Computed values

We ran optB86b-vdW on Sn2S3Te (P3m1) and found that its calculated bandgap energy is 0.00 eV.

We ran PBEsol on Si5C3Ge2 (Imm2) ((001) biaxial strain, ε = +2%) and found that its calculated bandgap energy is 0.00 eV.

We ran r2SCAN on FeOF (Pmn21) (-1.2% biaxial strain in the (001) plane) and found that its calculated bandgap energy is 1.71 eV.

We ran PBEsol on the lead silicide Pb3Si5 (Amm2) (under +1.2% shear between [001] and [010]) and found that its calculated bandgap energy is 0.00 eV.

When In4Te2SeS (P3m1) ((0001) biaxial strain, ε = -3%) is calculated with PBE+D3(BJ), the calculated bandgap energy is 0.41 eV.

In experiments on Si0.5Ge0.5 (alloy, amorphous), the optical gap is 1.43 eV (film, hydrogenated a-Si,Ge:H, about 50 at.% Ge, magnetron sputtered, Tauc plot). We ran PBE on zinc-blende SiGe and found that its calculated bandgap energy is 0.61 eV.

We ran r²SCAN+D4 on Ga2PSb (P-4m2) (cell parameters taken from Ga2PAs) and found that its calculated bandgap energy is 0.45 eV.

When the gold gallium iodide AuGaI4 (C2/m) (pressure: 3 GPa) is calculated with HSE06@PBE, the calculated bandgap energy is 0.81 eV.

When Pt4GeSi3 (R3m) is calculated with PW91, the calculated bandgap energy is 0.00 eV.

In the lab, unstrained Y2O3 (Ia-3) shows a band gap of 5.7 eV. When A-type Y2O3 (P-3m1) (+3% biaxial strain in the (11-20) plane) is calculated with PBE, the calculated bandgap energy is 4.12 eV.

Experimentally, unstrained HfOs2 (C14, P63/mmc) has a band gap of 0 eV (a metal, no gap). We ran r2SCAN on HfOs2 (P63/mmc) (+1.5% uniaxial strain along [11-20]) and found that its calculated bandgap energy is 0.00 eV.

In experiments on Ge2SSe (alloy, Pnma), the band gap is 1.38 eV (polarised absorption and photoreflectance). When Ge2SSe (Pmn21) is calculated with LDA, the calculated bandgap energy is 0.44 eV.

We ran GW (G0W0 from PBEsol) on AlInPSb (Pmm2) and found that its calculated bandgap energy is 0.77 eV.

When hexagonal YAlO3 (P63/mmc) is calculated with r2SCAN, the calculated bandgap energy is 4.37 eV.

In the lab, unstrained LaCuOSe (P4/nmm) shows a band gap of 2.8 eV (powder, diffuse reflectance absorption edge). We ran WC on LaCuOSe (P4/nmm) (+2% biaxial strain in the (001) plane, other dimensions held) and found that its calculated bandgap energy is 1.20 eV.

When Li2BiSbS4 (Pmma) is calculated with PBE, the calculated bandgap energy is 0.00 eV.

When intermetallic Mn4AuZn3 (P4/mmm) (+0.5% [100] uniaxial strain) is calculated with PBE, the calculated bandgap energy is 0.00 eV.

As measured, unstrained Ag3Sn (Pmmn) has a band gap of 0 eV (a metal, no gap). We ran LDA on orthorhombic Ag3Sn (+1.6% strain along [001], no Poisson relaxation) and found that its calculated bandgap energy is 0.00 eV.

When TiSn2S3Se3 (P3m1) ((0001) biaxial strain, ε = -2.4%) is calculated with r2SCAN, the calculated bandgap energy is 0.00 eV.

We ran r2SCAN on SrPbHf2O6 (Pmm2) and found that its calculated bandgap energy is 3.78 eV.

When GeSi2O6 (C2) (-3% strain along [100], no Poisson relaxation) is calculated with PBE0@PBE, the calculated bandgap energy is 7.16 eV.

We ran vdW-DF on the tantalum niobium carbide Ta3Nb2C5 (C2/m) and found that its calculated bandgap energy is 0.00 eV.

We ran PBE on Pb6W2O10Br3Cl (Amm2) and found that its calculated bandgap energy is 2.49 eV.

When the manganese mercury selenide MnHgSe2 (Cm) (+3% [001] uniaxial strain) is calculated with r²SCAN+rVV10, the calculated bandgap energy is 0.38 eV.